Within DFT-LDA, a (110)-oriented surface of cubic LaH2 (5.9 Å film) is found to have a near-Fermi-level density of states (DOS, window half-width ≈ 0.2 eV) of 0.404 states/eV per atom.
Within RPBE, a (001)-oriented surface of tetragonal NbS2 (niobium sulfide) (I4_1/amd) (11.9 Å film) (remark: doubtful) is found to have a near-Fermi-level density of states (DOS, window half-width ≈ 0.2 eV) of 0.381 states/eV per atom.
A (111)-oriented surface of cubic intermetallic GdPt3 (Pm-3m) (11.8 Å film) was studied in DFT (r2SCAN), where its near-Fermi-level density of states (DOS, window half-width ≈ 0.2 eV) equals 0.807 states/eV per atom, its spin polarization around the Fermi energy equals 7.24 % and its largest on-site spin moment equals 7.034 μ_B.
A (001)-cut slab of HfSi (hafnium silicide) (about 8 Å thick, with Zr for the outermost Hf) was studied in DFT (PBE), where its near-Fermi-level density of states (DOS, window half-width ≈ 0.2 eV) equals 0.840 states/eV per atom.
Within r2SCAN+SOC, a (11-20)-oriented surface of alpha-MoB2 (P6/mmm) (7.5 Å film) is found to have a near-Fermi-level density of states (DOS, window half-width ≈ 0.2 eV) of 0.641 states/eV per atom.
Within DFT (PBE), a (010)-oriented surface of MnP-type CrP (Pnma) (9.1 Å film) (remark: doubtful) is found to have a near-Fermi-level density of states (DOS, window half-width ≈ 0.2 eV) of 0.921 states/eV per atom.
A (110)-oriented surface of tetragonal Ti2CN (P4/mmm) (6.4 Å film) was studied in DFT (PBEsol), where its near-Fermi-level density of states (DOS, window half-width ≈ 0.2 eV) equals 0.310 states/eV per atom.
Within DFT (PBEsol), a (010)-oriented surface of monoclinic PdNiGe2 (palladium nickel germanide) (P2_1/m) (7.0 Å film) (remark: doubtful) is found to have a near-Fermi-level density of states (DOS, window half-width ≈ 0.2 eV) of 0.419 states/eV per atom.
Within DFT (PBE), a (10-10)-cut slab of intermetallic LiAg (about 8 Å thick, with Au for the outermost Li) is found to have a near-Fermi-level density of states (DOS, window half-width ≈ 0.2 eV) of 0.293 states/eV per atom.
tetragonal SeS (P4/mmm) was studied in DFT (r2SCAN), where its near-Fermi-level density of states (DOS, window half-width ≈ 0.2 eV) equals 0.453 states/eV per atom and its mean Fermi velocity ⟨vF⟩ equals 15.09 10⁵ m/s.
Within vdW-DF2, a (100)-oriented surface of orthorhombic BaSrCuO3 (barium strontium copper oxide) (Pmmn) (3.7 Å film) is found to have a near-Fermi-level density of states (DOS, window half-width ≈ 0.2 eV) of 0.323 states/eV per atom.
Within DFT (PBEsol), tetragonal LaMn2Ge2 (lanthanum manganese germanide) (I4/mmm) is found to have a near-Fermi-level density of states (DOS, window half-width ≈ 0.2 eV) of 0.681 states/eV per atom, a spin polarization around the Fermi energy of -34.51 % and a largest on-site spin moment of 2.182 μ_B. Experiment gives it an ordered moment of 3.13 μB (ThCr2Si2-type tetragonal, for Mn, 28 K, powder neutron diffraction).
Within DFT (PBE), the (010) surface of Ba2AlSb (Amm2) (7.9 Å film) is found to have a near-Fermi-level density of states (DOS, window half-width ≈ 0.2 eV) of 1.009 states/eV per atom.
Within DFT-LDA, a (110)-cut slab of intermetallic NiPt (about 8 Å thick ({100} on the underlying cubic axes), with Au for the outermost Pt) is found to have a near-Fermi-level density of states (DOS, window half-width ≈ 0.2 eV) of 1.579 states/eV per atom, a spin polarization around the Fermi energy of -47.20 % and a largest on-site spin moment of 0.623 μ_B.
Within DFT (r2SCAN), a (100)-oriented surface of orthorhombic MnVO4 (manganese vanadium oxide) (Cmmm) (12.6 Å film) is found to have a near-Fermi-level density of states (DOS, window half-width ≈ 0.2 eV) of 0.248 states/eV per atom, a spin polarization around the Fermi energy of 99.86 % and a largest on-site spin moment of 2.670 μ_B.
A (100)-oriented surface of tetragonal PtNiSi (platinum nickel silicide) (I-4m2) (3.9 Å film) was studied in DFT (PBEsol), where its near-Fermi-level density of states (DOS, window half-width ≈ 0.2 eV) equals 0.524 states/eV per atom.
The (110) surface of Fe3Si (Fm-3m) (4.0 Å film) was studied in DFT (PBE), where its near-Fermi-level density of states (DOS, window half-width ≈ 0.2 eV) equals 1.066 states/eV per atom and its largest on-site spin moment equals 2.732 μ_B.
Within AM05, L12 ScPt3 is found to have a near-Fermi-level density of states (DOS, window half-width ≈ 0.2 eV) of 0.716 states/eV per atom and a mean Fermi velocity ⟨vF⟩ of 3.814 10⁵ m/s.
Within DFT (PBE), a (11-20)-oriented surface of rhombohedral BaZrO2 (barium zirconium oxide) (R3m) (7.5 Å film) is found to have a near-Fermi-level density of states (DOS, window half-width ≈ 0.2 eV) of 0.658 states/eV per atom.
A 2D slab of monoclinic WVS4 (tungsten vanadium sulfide) (C2/m) (3 layers) was studied in PBE+rVV10L, where its near-Fermi-level density of states (DOS, window half-width ≈ 0.2 eV) equals 0.501 states/eV per atom.
Within DFT-LDA, TaW2 (Fmmm) is found to have a near-Fermi-level density of states (DOS, window half-width ≈ 0.2 eV) of 0.436 states/eV per atom and a mean Fermi velocity ⟨vF⟩ of 8.217 10⁵ m/s.
The (100) surface of PtNiAl2 (I4/mmm) (10.4 Å film) was studied in DFT (r2SCAN), where its near-Fermi-level density of states (DOS, window half-width ≈ 0.2 eV) equals 0.389 states/eV per atom.
A (110)-oriented surface of orthorhombic Ni2GeSi (Pmm2) (9.0 Å film) was studied in PW91, where its near-Fermi-level density of states (DOS, window half-width ≈ 0.2 eV) equals 0.291 states/eV per atom.
A (0001)-oriented surface of 4H-Ag (11.7 Å film) was studied in DFT (PBE), where its near-Fermi-level density of states (DOS, window half-width ≈ 0.2 eV) equals 0.296 states/eV per atom.
Within DFT-LDA, a (001)-oriented surface of cubic Al (Fm-3m) (6.0 Å film) is found to have a near-Fermi-level density of states (DOS, window half-width ≈ 0.2 eV) of 0.375 states/eV per atom.
Within PW91, hcp Co is found to have a near-Fermi-level density of states (DOS, window half-width ≈ 0.2 eV) of 0.891 states/eV per atom, a spin polarization around the Fermi energy of -64.58 % and a largest on-site spin moment of 1.681 μ_B. Measurements on Co (P63/mmc) find an ordered moment of 1.72 μB (for Co, 0 K, neutron diffraction).
Within DFT (PBEsol), a (010)-oriented surface of orthorhombic intermetallic CoAuInBi (Pmn2_1) (7.1 Å film) is found to have a near-Fermi-level density of states (DOS, window half-width ≈ 0.2 eV) of 0.875 states/eV per atom.
trigonal intermetallic Co2GaAl2 (P3m1) was studied in DFT (PBEsol), where its near-Fermi-level density of states (DOS, window half-width ≈ 0.2 eV) equals 0.800 states/eV per atom.
A 2D slab of trigonal HfSbCl (P3m1) (3 layers) was studied in PBE+D3(BJ), where its near-Fermi-level density of states (DOS, window half-width ≈ 0.2 eV) equals 0.547 states/eV per atom.
A (11-20)-oriented surface of rhombohedral ZnSnCTe (R3m) (5.6 Å film) was studied in DFT (PBEsol), where its near-Fermi-level density of states (DOS, window half-width ≈ 0.2 eV) equals 0.239 states/eV per atom.
A 2D slab of rhombohedral AlSb (aluminum antimonide) (R-3m) (1 layer) was studied in PBE+D3(BJ), where its near-Fermi-level density of states (DOS, window half-width ≈ 0.2 eV) equals 0.475 states/eV per atom.
A (101)-oriented surface of tetragonal CuO (copper oxide) (P4_2/mmc) (10.0 Å film) was studied in DFT (PBE), where its near-Fermi-level density of states (DOS, window half-width ≈ 0.2 eV) equals 0.561 states/eV per atom.